DFT results

1. gamma-copper(I) bromide: GW (G0W0@PBE) calculated band gap 0.97 eV [observed: optical gap = 2.96 eV (Z1)]
2. AuTe2I (Pmma, orthorhombic): DFT (r2SCAN) longest distance from I to its first shell of neighbours 4.094 Å